GaP in R-3m by r2SCAN+D4 (remark: without LO-TO splitting) => maximum zone-center phonon frequency (no LO-TO splitting) 472 cm^-1; vs experiment: GaP (F-43m): highest zone-centre phonon 364.8 cm⁻¹ (far-infrared ellipsometry)
MnNi in Pm-3m, on the lattice of BeNi by CHGNet 0.3.0 (machine-learned potential) (remark: without LO-TO splitting) => maximum zone-center phonon frequency (no LO-TO splitting) 428 cm^-1
LaSi2TaO8 in I-4m2, at 5 GPa by r2SCAN meta-GGA (remark: without LO-TO splitting) => maximum zone-center phonon frequency (no LO-TO splitting) 1083 cm^-1
BiNbN$_2$Cl$_2$ in Cmmm by SevenNet-l3i5 (machine-learned potential) (remark: without LO-TO splitting) => maximum zone-center phonon frequency (no LO-TO splitting) 741 cm^-1